Simulation summary

| Compound | Symmetry | Case | Functional | Remark | Result | observed |
|---|---|---|---|---|---|---|
| rhombohedral PbSnGe2 | R3m, #160 | - | SevenNet-l3i5 (machine-learned potential) | - | C44 10.12 GPa; ν_VRH 0.390; polycrystalline P-wave velocity 3.182 km/s; shear sound speed (polycrystalline) 1.351 km/s; Debye temperature ΘD from the average sound velocity 144.5 K | - |
| rhombohedral Hf4VCN4 | R3m, #160 | - | SevenNet-l3i5 (machine-learned potential) | - | C44 120.7 GPa; ν_VRH 0.313; polycrystalline P-wave velocity 5.686 km/s; shear sound speed (polycrystalline) 2.969 km/s; Debye temperature ΘD from the average sound velocity 440.2 K | - |
| hexagonal Mg5Co9As7 | P-6, #174 | - | PET-OMat-S (machine-learned potential) | - | C44 47.45 GPa; ν_VRH 0.351; polycrystalline P-wave velocity 5.241 km/s; shear sound speed (polycrystalline) 2.513 km/s; Debye temperature ΘD from the average sound velocity 347.9 K | - |
| cubic molybdenum (Mo) | Im-3m, #229 | - | PW91 | - | C44 97.43 GPa; ν_VRH 0.306; polycrystalline P-wave velocity 6.419 km/s; shear sound speed (polycrystalline) 3.393 km/s; Debye temperature ΘD from the average sound velocity 449.6 K | C44 = 109.2 GPa (bcc, 298 K), Poisson's ratio = 0.32 (bcc, 298 K), longitudinal speed of sound = 6.29 km/s (293 K), transverse speed of sound = 3350 m/s (bcc), Debye temperature = 380 K (bcc, mean value) |
| trigonal Sn2Si | P3m1, #156 | - | DFT (PBEsol) | doubtful | C44 26.19 GPa; ν_VRH 0.341; Vickers hardness (empirical model) 2.572 GPa; polycrystalline P-wave velocity 3.847 km/s; shear sound speed (polycrystalline) 1.888 km/s; Debye temperature ΘD from the average sound velocity 201.5 K | - |
| trigonal Ga2InSbAs2 | P3m1, #156 | - | PET-OMAD-S (machine-learned potential) | - | C44 25.22 GPa; ν_VRH 0.290; Vickers hardness (empirical model) 3.742 GPa; polycrystalline P-wave velocity 3.901 km/s; shear sound speed (polycrystalline) 2.122 km/s; Debye temperature ΘD from the average sound velocity 236.6 K | - |
| tetragonal SeMoO6 | P4/mmm, #123 | - | PET-MAD-S 1.6 (machine-learned potential) | - | C44 86.89 GPa | - |
| SnGeSi14 | P-42m | - | PET-OMat-S (machine-learned potential) | - | C44 67.00 GPa | - |
| cubic iron (Fe) | Fm-3m, #225 | - | r2SCAN meta-GGA | doubtful | C44 267.4 GPa; ν_VRH 0.256; polycrystalline P-wave velocity 7.756 km/s; shear sound speed (polycrystalline) 4.442 km/s; Debye temperature ΘD from the average sound velocity 683.6 K | Fe (Im-3m): Poisson's ratio = 0.29 (polycrystal, 295 K), longitudinal speed of sound = 5950 m/s (293 K); Fe (phase not stated): Debye temperature = 453 K (32 to 95 K, calorimetric, fit over the temperature range); Fe (α, Im-3m): transverse speed of sound = 3.24 km/s (298 K) |
| TiSi5N8 | I-4 | - | PET-MAD-S 1.6 (machine-learned potential) | - | C44 157.9 GPa; ν_VRH 0.302 | - |
| cubic molybdenum monocarbide | Fm-3m, #225 | - | DFT (PBEsol) | - | C44 125.9 GPa; ν_VRH 0.294; polycrystalline P-wave velocity 8.192 km/s; shear sound speed (polycrystalline) 4.426 km/s; Debye temperature ΘD from the average sound velocity 679.5 K | MoC (hexagonal): Poisson's ratio = 0.204; MoC (phase not stated): Debye temperature = 620 K |
| trigonal SnSSe | P3m1, #156 | using the ZrSSe cell parameters | PET-OMAD-S+D3(BJ) (machine-learned potential) | - | C44 16.59 GPa | - |
| B2NP | P3m1 | - | PET-OMat-S (machine-learned potential) | - | C44 163.1 GPa | - |
| tetragonal YScAs2 | P4/mmm, #123 | - | MACE-MPA-0 (machine-learned potential) | - | C44 40.40 GPa | - |
| Al4P3As | P-4m2 | - | PET-OMat-S+D3(BJ) (machine-learned potential) | - | C44 58.12 GPa; ν_VRH 0.276; Vickers hardness (empirical model) 6.693 GPa; polycrystalline P-wave velocity 7.219 km/s; shear sound speed (polycrystalline) 4.018 km/s; Debye temperature ΘD from the average sound velocity 484.0 K | - |
| trigonal Cd6Se5Te | P3m1, #156 | - | DFT (PBEsol) | - | C44 11.89 GPa; ν_VRH 0.382; polycrystalline P-wave velocity 3.409 km/s; shear sound speed (polycrystalline) 1.490 km/s; Debye temperature ΘD from the average sound velocity 162.9 K | - |
| tetragonal CaMgNb2P4 | P4/mmm, #123 | - | DFT (PBE) | - | C44 47.51 GPa; ν_VRH 0.267; polycrystalline P-wave velocity 6.652 km/s; shear sound speed (polycrystalline) 3.752 km/s; Debye temperature ΘD from the average sound velocity 474.1 K | - |
| tetragonal NbCoAl2 | P4/mmm, #123 | - | PET-OMat-S (machine-learned potential) | - | C44 101.3 GPa; ν_VRH 0.298; polycrystalline P-wave velocity 6.572 km/s; shear sound speed (polycrystalline) 3.525 km/s; Debye temperature ΘD from the average sound velocity 479.7 K | - |
| tetragonal Ga3As2Bi | I-4m2, #119 | - | DFT (PBE) | - | C44 33.86 GPa; ν_VRH 0.262; polycrystalline P-wave velocity 3.842 km/s; shear sound speed (polycrystalline) 2.182 km/s; Debye temperature ΘD from the average sound velocity 241.5 K | - |
| Ni3Pd | P-3m1 | - | PET-OMat-S (machine-learned potential) | - | C44 44.78 GPa | - |
| trigonal In2GaP2As | P3m1, #156 | using the In2GaP2Sb cell parameters | DFT-LDA | - | C44 31.20 GPa; ν_VRH 0.217; polycrystalline P-wave velocity 4.536 km/s; shear sound speed (polycrystalline) 2.728 km/s; Debye temperature ΘD from the average sound velocity 303.9 K | - |
| rhombohedral Y5Ga2N7 | R3m, #160 | - | PET-OMat-S (machine-learned potential) | - | C44 24.25 GPa; ν_VRH 0.360; polycrystalline P-wave velocity 5.705 km/s; shear sound speed (polycrystalline) 2.669 km/s; Debye temperature ΘD from the average sound velocity 350.8 K | - |
| TiGe | Fm-3m | - | DFT (PBE) | - | C44 5.89 GPa; ν_VRH 0.387 | - |
| tetragonal YCu2PS2 | I4/mmm, #139 | - | MACE-MPA-0 (machine-learned potential) | - | C44 4.33 GPa; ν_VRH 0.374 | - |
| rhombohedral Sc2Fe17C3 | R-3m, #166 | - | PET-OMat-S (machine-learned potential) | - | C44 57.82 GPa; ν_VRH 0.275; polycrystalline P-wave velocity 5.620 km/s; shear sound speed (polycrystalline) 3.129 km/s; Debye temperature ΘD from the average sound velocity 455.8 K | - |
| MnVO3 | R-3 | on the lattice of MnNiO3 | SevenNet-0 (machine-learned potential) | - | C44 40.41 GPa; ν_VRH 0.435; polycrystalline P-wave velocity 7.823 km/s; shear sound speed (polycrystalline) 2.658 km/s; Debye temperature ΘD from the average sound velocity 418.6 K | - |
| trigonal YGaAlN3 | P3m1, #156 | - | r2SCAN meta-GGA | doubtful: the cell is unstable against strain in DFT | C44 80.77 GPa | - |
| B2 AlRu | - | - | DFT (PBE) | - | C44 127.9 GPa; ν_VRH 0.275; polycrystalline P-wave velocity 6.649 km/s; shear sound speed (polycrystalline) 3.705 km/s; Debye temperature ΘD from the average sound velocity 515.4 K | Poisson's ratio = 0.28 (polycrystal, experimental column of Table 8) |
| trigonal Ga3P2As | P3m1, #156 | - | GFN1-xTB (tight binding) | - | C44 31.86 GPa; ν_VRH 0.270; Vickers hardness (empirical model) 5.338 GPa; polycrystalline P-wave velocity 5.185 km/s; shear sound speed (polycrystalline) 2.911 km/s; Debye temperature ΘD from the average sound velocity 339.3 K | - |
| Ga3As2Sb | P3m1 | - | SevenNet-l3i5 (machine-learned potential) | - | C44 23.13 GPa; ν_VRH 0.291; Vickers hardness (empirical model) 3.848 GPa; polycrystalline P-wave velocity 4.077 km/s; shear sound speed (polycrystalline) 2.215 km/s; Debye temperature ΘD from the average sound velocity 249.6 K | - |
| trigonal CdHg3Zn2S6 | P3m1, #156 | - | SevenNet-l3i5 (machine-learned potential) | - | C44 14.39 GPa; ν_VRH 0.365; polycrystalline P-wave velocity 3.614 km/s; shear sound speed (polycrystalline) 1.666 km/s; Debye temperature ΘD from the average sound velocity 192.2 K | - |
| trigonal ordered ZnS0.375Se0.375Te0.25 | P3m1, #156 | - | PET-OMat-S (machine-learned potential) | - | C44 20.47 GPa | - |